{"formula": "WMo₃Se₄Te₄", "sg": "Imm2", "case": "+1.5% biaxial strain in the (010) plane", "xc": "rVV10", "hole conductivity effective mass (directional harmonic mean) [mₑ]": 1.200, "strain energy [meV/atom]": 5.203, "average in-plane stress (tensile positive) [GPa]": 2.269}
{"formula": "CoWP", "sg": "Pnma", "xc": "GGA-PBE", "maximum distance from W to its first-shell neighbors [angstrom]": 3.095}
{"formula": "Cd₇S₅Se₂", "sg": "R3m", "xc": "PET-OMat-S+D3(BJ) (machine-learned potential)", "V/N [Å^3/atom]": 26.2}
{"formula": "PtNiCu₂Al₄", "sg": "Pmmm", "xc": "r2SCAN+rVV10", "remark": "doubtful: it includes the strain energy of another functional's geometry", "E_form [eV per atom]": -0.54}
{"formula": "HfSiO₄", "sg": "Cmmm", "xc": "GW (G0W0@PBEsol)", "calculated band gap [eV]": 3.75, "measured": "HfSiO4 (amorphous): band gap = 6.0 eV"}
{"formula": "YScGe", "sg": "I4/mmm", "xc": "r²SCAN", "DOS within ~0.2 eV of E_F [states/eV per atom]": 1.083}
{"formula": "CaPb2Sb2", "sg": "I4/mmm", "case": "at 4 GPa", "xc": "GGA-PBEsol", "lattice parameter a [angstrom]": 4.337, "c lattice constant [angstrom]": 15.45, "mass density [g/cm³]": 7.975, "average nearest-neighbor distance ⟨d_NN⟩ [angstrom]": 3.023, "mean distance between the lead site and the 8 closest atoms [angstrom]": 3.173}
{"formula": "Fe₅Co₂Pd₂Mn", "sg": "Amm2", "xc": "GGA-PBEsol", "DOS within ~0.2 eV of E_F [states/eV per atom]": 0.967, "spin polarization ratio near the Fermi energy [%]": -20.07, "maximum local spin moment [μ_B]": 2.791}
{"formula": "SnWO5", "sg": "Pmc21", "case": "+1% uniaxial strain along [001]", "xc": "r²SCAN", "lattice parameter a [angstrom]": 3.436, "cell length b [angstrom]": 11.80, "c lattice constant [angstrom]": 5.490, "mass density [g/cm³]": 5.706, "average nearest-neighbor distance ⟨d_NN⟩ [angstrom]": 1.844, "shortest center-to-vertex distance in the O coordination polyhedron [angstrom]": 1.707}
{"formula": "BaZrO₃", "sg": "P6₃/mmc", "xc": "r²SCAN", "V/N [Å^3/atom]": 15.5, "measured": "BaZrO3 (Pm-3m): volume = 14.73 Å³/atom (diffraction)"}
{"formula": "MnCoNi₆", "sg": "P4/mmm", "xc": "GGA-PBE", "DOS within ~0.2 eV of E_F [states/eV per atom]": 1.133, "spin polarization ratio near the Fermi energy [%]": -59.85, "maximum local spin moment [μ_B]": 3.205}
{"formula": "Si₃GeO₈", "sg": "Pmmm", "xc": "PBE0@PBE", "calculated band gap [eV]": 6.88}
{"formula": "Ag₃In₃Sn₂", "sg": "Pm", "xc": "GGA-PBEsol", "E_form [eV per atom]": 0.01}
{"formula": "WMo", "sg": "Cmme", "case": "+1.6% biaxial strain in the (001) plane, other dimensions held", "xc": "GGA-PBEsol", "lowest ω_opt(Γ) (< 0 if imaginary) [cm^-1]": 101.8}
{"formula": "NbWS₃Te", "sg": "P3m1", "xc": "GGA-PBE", "DOS within ~0.2 eV of E_F [states/eV per atom]": 0.724}
{"formula": "In₈As₅Sb₃", "sg": "Cm", "xc": "GGA-PBE", "E_form [eV per atom]": -0.19}